Calculated properties

Task: estimate the DFT-LDA result for Sc6RhP2 (P-62m).
Answer: density of states within about 0.2 eV of the Fermi level 1.341 states/eV per atom

Q: What does DFT-LDA give for Sn₄SeS₅ (No. 6)?
A: The energy of formation is -0.46 eV/atom.

Task: estimate the DFT-LDA result for CsKS (No. 166).
Answer: volume 35.6 Å³/atom

Q: What does GW (G0W0 from r2SCAN) give for Li3PSe4 (Pmn21)?
A: The computed band gap is 3.62 eV.

Q: What does DFT (PBEsol) give for RbLiBr2 (Immm) (+1.5% uniaxial strain along [100])?
A: The volume is 30.8 Å³/atom.
Experiment gives unstrained RbLiBr2 (Cmcm) a volume of 31.56 Å³/atom (diffraction).

Q: What does DFT (PBEsol) give for Sr2ZnCd3Ge2Si2 (C2)?
A: The volume is 21.7 Å³/atom.

Q: What does PET-MAD-S 1.6 (machine-learned potential) give for Mg₅Se₂Te₃ (No. 160) (remark: without LO-TO splitting)?
A: The top optical phonon is 321 cm-1.

Q: What does HSE06 hybrid DFT give for PbZn₄Te₃Se₂ (No. 12)?
A: The volume is 23.8 Å³/atom.

Task: estimate the r2SCAN meta-GGA result for MgHg2Zn2S5 (I-4m2).
Answer: mean electron mass 0.16 m_e

Task: estimate the HSE06 hybrid DFT result for Ca₂La₄Ge₂ON (No. 139).
Answer: density of states within about 0.2 eV of the Fermi level 0.503 states/eV per atom

Q: What does vdW-DF3-opt2 give for AsSI (arsenic sulfoiodide) (No. 12)?
A: The energy of formation is -0.38 eV/atom.

Q: What does DFT-LDA give for CsTlSiCl₅Br (No. 44)?
A: The volume is 25.0 Å³/atom.

Q: What does DFT (PBEsol) give for Ra₂YPO₆ (No. 225)?
A: The density is 8.388 g/cm³, the mean distance to the nearest neighbour is 2.039 Å, the lattice constant a is 8.087 Å and the mean distance from the P site to its 6 nearest neighbours is 1.767 Å.

Task: estimate the HSE06 hybrid DFT result for L12 scandium trialuminide (No. 221).
Answer: density of states within about 0.4 eV of the Fermi level 0.258 states/eV per atom

Q: What does rVV10 give for CdTlF6 (P-1) (remark: doubtful: it relaxed to a cell whose proportions differ from the given one's by over 8%; without LO-TO splitting)?
A: The top optical phonon is 425 cm-1.

Q: What does r2SCAN meta-GGA give for ZrTa2W3 (P4/mmm)?
A: The volume is 17.5 Å³/atom.

Q: What does LAK give for PtN2O2 (R-3m)?
A: The mean electron mass is 2.41 m_e.

Q: What does HSE06 hybrid DFT give for HfTe (No. 187) (at 2 GPa)?
A: The density of states within about 0.2 eV of the Fermi level is 0.084 states/eV per atom.

Task: estimate the HSE06 hybrid DFT result for ScPb₂TaO₆ (No. 38).
Answer: computed smallest direct gap 3.968 eV

Q: What does HSE06 hybrid DFT give for rocksalt magnesium selenide (No. 225) ([001] axis strained uniaxially by +2.4%)?
A: The computed band gap is 2.48 eV.
As measured, unstrained MgSe (zinc blende, F-43m) has a band gap of 4.05 eV (300 K).

Q: What does DFT (PBEsol) give for Mg₄Bi₆O₁₃ (No. 38)?
A: The mean electron mass is 0.56 m_e.

Q: What does r2SCAN+SOC give for Fr₄AgBr₃ (No. 65)?
A: The energy of formation is -1.47 eV/atom.

Task: estimate the r2SCAN meta-GGA result for Sc₂O (No. 186) (in the Sc₂N lattice).
Answer: density of states within about 0.2 eV of the Fermi level 0.879 states/eV per atom, Drude plasma energy (mean over directions) 2.645 eV, Drude plasma energy (in the basal plane) 2.700 eV, Drude plasma energy (along c) 2.530 eV, resistivity times mean free path, ρλ (mean over directions) 14.98 10⁻¹⁶ Ω m² and resistivity times mean free path, ρλ (in the basal plane) 14.58 10⁻¹⁶ Ω m²

Q: What does r2SCAN meta-GGA give for SnGeO₃ (No. 146)?
A: The hole mass (harmonic mean over directions) is 0.699 m_e.